Computed values

[PET-OMAD-S (machine-learned potential)] monoclinic La6SbBi3As2 (C2): volume = 33.2 Å³ per atom
[DFT (PBEsol)] hexagonal Sr6RhSb2 (P-62m): volume = 33.6 Å³ per atom
[r2SCAN meta-GGA] melilite-type Ba2CuGe2O7: volume = 16.4 Å³ per atom
[r2SCAN meta-GGA] orthorhombic TiAg4 (Immm): volume = 17.0 Å³ per atom
[r2SCAN meta-GGA] BaAgBi (P4/nmm): volume = 33.2 Å³ per atom [measured: BaAgBi (P63/mmc): volume 32.17 Å³/atom (293 K, diffraction)]
[HSE06 hybrid DFT] tetragonal K3RbLi4Te4 (I4mm): volume = 30.6 Å³ per atom
[OFR2] K2Cd2SSe2 (C2/m): volume = 28.8 Å³ per atom
[r²SCAN-L] monoclinic ordered HfTe1.5Se2.5 (Pm): volume = 27.7 Å³ per atom
[DFT-LDA] tetragonal V3C2 (P4/mbm): volume = 8.9 Å³ per atom
[r2SCAN meta-GGA] orthorhombic Y4Sb3Te (Cmmm): volume = 29.8 Å³ per atom
[PET-MAD-S 1.6 (machine-learned potential)] rhombohedral Sc4Au3Ge (R-3m): volume = 19.3 Å³ per atom
[SevenNet-0 (machine-learned potential)] Li3NbO4 (Pmn21): volume = 11.9 Å³ per atom [measured: Li3NbO4 (C2/m): volume 9.39 Å³/atom (20 K, diffraction)]